[DFT (r2SCAN)] CaZrN2 [I41/amd]: formation energy from the elements = -1.68 eV per atom
[HISS] cubic Re3Si [Fm-3m]: N(E) within ~0.2 eV of E_F = 0.384 states/eV per atom, average band velocity magnitude at E_F = 5.146 10⁵ m/s, Hill-averaged shear modulus G_H = 81.97 GPa, E_Hill = 229.1 GPa, elastic tensor component C11 = 478.6 GPa, elastic tensor component C12 = 320.3 GPa
[DFT (r2SCAN)] Ga2S3 [Cm]: shortest Ga–neighbor distance in the first coordination shell = 2.184 angstrom, distance from Ga to its farthest first-shell neighbor = 2.374 angstrom
[DFT (PBEsol)] monoclinic Mg2SnO4 [C2/m]: formation energy from the elements = -2.30 eV per atom
[SevenNet-0+D3(BJ) (machine-learned potential)] monoclinic C6H14Cl4CoN2 [P21/c]: cell volume per atom = 10.5 A^3/atom; vs measured: volume = 10.79 Å³/atom (120 K, diffraction)
[DFT (PBEsol)] rock-salt TiC: formation energy from the elements = -0.92 eV per atom; vs measured: formation enthalpy = -0.9509 eV/atom (298 K)
[DFT (r2SCAN)] wolframite-type GaTaO4, (001) biaxial strain, ε = +3% (remark: doubtful): hole eff. mass (directional harmonic avg.) = 1.654 m_0
[PBEsol+DMFT] TlTiSe2 [C2/c]: largest local d moment surviving at long times in the paramagnet = 0.672 μ_B, largest instantaneous d-shell moment m_inst = 1.573 μ_B, mass enhancement factor = 2.072
[DFT (PBEsol)] cubic Pt7Pd [Fm-3m], (001) biaxial strain, ε = +1.5%: cell volume per atom = 15.1 A^3/atom
[DFT (PBEsol)] SnGe11Si2 [R3m], at 2 GPa: cell volume per atom = 22.5 A^3/atom
[SevenNet-0 (machine-learned potential)] tetragonal Ni5Cu2Sn [I4/mmm]: cell volume per atom = 12.2 A^3/atom
[DFT (r2SCAN)] rhombohedral Ti3CrGe4 [R-3m]: theoretical energy band gap = 0.00 eV
[PET-MAD-S 1.6 (machine-learned potential)] K2Li2SrP2 [R-3m], -2% biaxial strain in the (0001) plane: cell volume per atom = 30.7 A^3/atom
[DFT (PBEsol)] tetragonal Mg2Sc2Co [I4/mmm]: bulk modulus K = 56 GPa
[hybrid DFT (HSE06)] double perovskite Ba2ZnUO6: theoretical energy band gap = 3.73 eV
[DFT (PBEsol)] monoclinic H4NiO2Br2 [C2/m]: mass density = 3.608 g/cm³, mean distance to the closest neighbouring atom = 1.397 angstrom, unit cell dimension a = 7.463 angstrom, unit-cell edge length b = 8.740 angstrom, lattice parameter c = 3.658 angstrom, ∠(a, c) of the conventional cell = 100.9 degrees